## GeSi2 (P-3m1)
r2SCAN meta-GGA results
orientationally averaged effective hole mass (harmonic average): 0.182 m_0

## KO3Br (R3m)
PET-OMAD-S (machine-learned potential) results
cell volume per atom: 16.8 Å3/atom
measured: volume = 16.95 Å³/atom (diffraction)

## α-Sn2P2O7, -1% equibiaxial strain in (001)
DFT (PBEsol) results
cell volume per atom: 14.9 Å3/atom
measured: unstrained Sn2P2O7 (P-1): volume = 15.19 Å³/atom (293 K, diffraction)

## ordered Hf0.5Zr0.5GeO4 (No. 3), -0.5% equibiaxial strain in (100)
HSE06@PBE results
calculated lowest direct band-gap energy E_dir: 5.534 eV

## pyrite-type SnO2 (No. 205), +1% equibiaxial strain in (111)
DFT (PBEsol) results
remark: doubtful: the gap is so narrow that the bands may be inverted
m_e*: 0.08 m_0
measured: unstrained SnO2 (P42/mnm): electron mass = 0.3 m_e (density-of-states)

## SnGeSi6 (P-42m), +0.75% uniaxial strain along [110]
PW91 results
cell volume per atom: 22.6 Å3/atom

## GaScInN3 (P3m1)
SevenNet-l3i5 (machine-learned potential) results
frequency of the lowest Γ-point optical mode (negative values denote imaginary frequencies): 55.31 cm^-1

## β-Si3N4 (P63/m), at 8 GPa
DFT (PBE) results
cell volume per atom: 10.3 Å3/atom
measured: Si3N4 (P63/m) at ambient pressure: volume = 10.40 Å³/atom (295 K, diffraction)

## tetragonal LaOF (No. 129)
PET-OMat-S+D3(BJ) (machine-learned potential) results
remark: doubtful: the cell is unstable against strain in DFT
elastic tensor component C11: 133.4 GPa
elastic tensor component C12: 22.85 GPa
elastic tensor component C13: 67.67 GPa
elastic tensor component C33: 164.8 GPa
elastic tensor component C44: -3.36 GPa

## Cu2PbTiO4 (No. 119)
DFT (PBE) results
remark: doubtful
mean density of states in a window of roughly ±0.2 eV centred on E_F: 0.332 states/eV per atom

## Ba3TaTi2O9 (No. 123)
r2SCAN meta-GGA results
mean density of states in a window of roughly ±0.4 eV centred on E_F: 0.165 states/eV per atom
largest single-site spin moment (m_max): 0.383 μB

## Ti2TaVSi4 (No. 25), +1% equibiaxial strain in (001)
SevenNet-0 (machine-learned potential) results
remark: doubtful: it relaxed to a cell whose proportions differ from the given one's by over 8%
strain energy E_s: 1.741 meV per atom
average in-plane stress (tensile positive): 1.826 GPa

## SiO2 (No. 180), +2% equibiaxial strain in (10-10)
r2SCAN meta-GGA results
remark: doubtful
orientationally averaged effective hole mass (harmonic average): 2.705 m_0

## calcite CaCO3 (R-3c), at 2 GPa
DFT (PBEsol) results
static ε_r: 9.2
measured: CaCO3 (calcite, R-3c) at ambient pressure: static permittivity = 8 (300 K)

## ScCu2InO4 (P2/m)
DFT (PBE) results
elastic Debye temperature θ_D: 377.5 K

## alpha-NaAlO2 (R-3m), +2.4% biaxial strain in the (0001) plane
GLLB-SC results
m_e*: 0.44 m_0

## Ti3Hf2C2N3 (I4/mmm), +2.4% biaxial strain in the (001) plane
DFT (PBE) results
cell parameter a: 3.231 Å
lattice constant c: 21.68 Å
D_calc: 8.314 g/cm^3
mean NN distance: 2.109 Å
shortest C–X distance (X in the first shell): 2.141 Å
maximum distance from C to its first-shell neighbors: 2.364 Å

## Cd4S2TeSe (P-4m2)
r2SCAN meta-GGA results
calculated band gap E_g: 0.92 eV

## WCu (No. 166)
r2SCAN meta-GGA results
mean density of states in a window of roughly ±0.2 eV centred on E_F: 0.588 states/eV per atom
average electron speed at the Fermi level: 5.954 10⁵ m/s

## W2S3Se (P3m1)
PBE+D3(BJ) results
cell volume per atom: 18.0 Å3/atom

## CrVBi2 (No. 164), biaxially strained by +1.6% in the (0001) plane, cell otherwise fixed
DFT (PBEsol) results
mean density of states in a window of roughly ±0.2 eV centred on E_F: 0.957 states/eV per atom
spin polarization P close to the Fermi level: 63.86 %
largest single-site spin moment (m_max): 3.052 μB
strain energy E_s: 5.028 meV per atom
average in-plane stress (tensile positive): 2.426 GPa

## Rb2AgSb (No. 63), +0.8% equibiaxial strain in (100)
DFT (PBEsol) results
cell volume per atom: 37.1 Å3/atom

## Ni4Ag5Sn3 (No. 156)
PW91 results
mean density of states in a window of roughly ±0.4 eV centred on E_F: 0.515 states/eV per atom

## AsF5 (No. 87), -1.6% equibiaxial strain in (001)
DFT-LDA results
cell volume per atom: 11.5 Å3/atom
measured: unstrained AsF5 (P63/mmc): volume = 15.42 Å³/atom (diffraction)

## TiNbRu2 (No. 225), at 5 GPa
r2SCAN meta-GGA results
remark: doubtful
mean density of states in a window of roughly ±0.2 eV centred on E_F: 0.755 states/eV per atom

## CoAg3 (No. 25)
PW91 results
magnetic moment: 0.44 μ_B/atom

## Si2N2O (Cmc21), -1% uniaxial strain along [001]
DFT (PBEsol) results
frequency of the lowest Γ-point optical mode (negative values denote imaginary frequencies): 183.8 cm^-1
⟨ε_∞⟩: 3.397
n_avg (long-wavelength limit, mean over directions): 1.843
measured: unstrained Si2N2O (Cmc21): refractive index = 1.74 (at 589 nm, least principal value)

## MgSiPAs (No. 160), -3% equibiaxial strain in (0001)
DFT (PBEsol) results
cell volume per atom: 21.3 Å3/atom

## TaTi3Si4 (No. 47)
r2SCAN meta-GGA results
maximum distance from Ta to its first-shell neighbors: 2.892 Å

## fcc Cu
DFT (PBEsol) results
elastic tensor component C44: 91.95 GPa
isotropic Poisson ratio (VRH): 0.342
polycrystalline longitudinal sound velocity: 5.145 km/s
polycrystalline transverse sound velocity: 2.524 km/s
elastic Debye temperature θ_D: 374.5 K
measured: C44 = 75.5 GPa (fcc, single crystal, 298 K), Poisson's ratio = 0.36 (298 K), longitudinal speed of sound = 4760 m/s (298 K, annealed), transverse speed of sound = 2.26 km/s (293 K, isotropic solid), Debye temperature = 315 K (3-layer polytype, calorimetric, Debye curve fitted where Cm = half of 3R)

## Be2Cd2Se3Te (P3m1)
DFT (PBEsol) results
formation energy from the elements: -0.50 eV/atom

## NbWSSe3 (No. 156), -3% equibiaxial strain in (0001)
PBE+D3(BJ) results
relative change in the (0001) interplanar spacing: 1.233 %